First-principles data

GeHfO8Si2 in Immm / LAK (remark: doubtful: it includes the strain energy of another functional's geometry) / enthalpy of formation: -2.73 eV atom⁻¹
Mg6NbV2Pb3 in C2/m / HSE06 / calculated energy band gap: 0.00 eV
C54 titanium digermanide in Fddd / optB86b-vdW / atomic volume: 16.1 A^3/atom; vs measured: volume 15.97 Å³/atom (diffraction)
NbTa3W2Zn2 in I4mm / optB88-vdW (remark: doubtful: it includes the strain energy of another functional's geometry) / Nb2WZn–Ta2WZn mixing energy (P4/mmm endmembers as reference): 0.353 meV per atom
PdGe (palladium monogermanide) in P2_13, at 15 GPa / r2SCAN / cell length a: 4.861 Å / mass per unit volume: 10.35 g cm⁻³ / ⟨dNN⟩: 2.584 Å / minimum first-shell distance around Pd: 2.584 Å / longest Pd bond length in the first coordination shell: 3.003 Å / relative change in volume ΔV/V0: -8.590 %
ordered CdS0.2Se0.8 in I-4m2 / PBEsol / lowest zone-center optical phonon frequency (negative if imaginary): 34.36 cm^-1
Al3Co2Ni in P4/mmm / r2SCAN / enthalpy of formation: -0.57 eV atom⁻¹
1T-vanadium diselenide, +1.5% shear strain between [1-100] and [11-20] / r2SCAN+D3(BJ) (remark: without LO-TO splitting) / maximum zone-center phonon frequency (no LO-TO splitting): 316 cm^-1
Ni3Ag in Pm-3m, on the lattice of Ni3In / rVV10 / lowest zone-center optical phonon frequency (negative if imaginary): 114.4 cm^-1
AuCu4 in I4/m / r2SCAN / enthalpy of formation: -0.02 eV atom⁻¹
CdHgSeTe in R3m, +1% biaxial strain in the (0001) plane / PBEsol (remark: without LO-TO splitting) / maximum zone-center phonon frequency (no LO-TO splitting): 168 cm^-1
PtS2Cl2 in C2/m / HSE06+D3 / minimum first-shell distance around S: 2.064 Å / longest S bond length in the first coordination shell: 2.064 Å
Ag2CuVTe4 in P-42m / PBEsol (remark: doubtful) / electron effective mass m*: 1.58 mₑ
Ca3GeO in Imma, +2.25% biaxial strain in the (001) plane, other dimensions held / r2SCAN (remark: without LO-TO splitting) / maximum zone-center phonon frequency (no LO-TO splitting): 367 cm^-1
Ge3S2Se3Sn2 in R3m / HSE06 (remark: doubtful: the gap is so narrow that the bands may be inverted) / directionally averaged hole effective mass (harmonic mean): 0.363 mₑ
ScV3B8 in P6/mmm / HSE06 / calculated energy band gap: 0.00 eV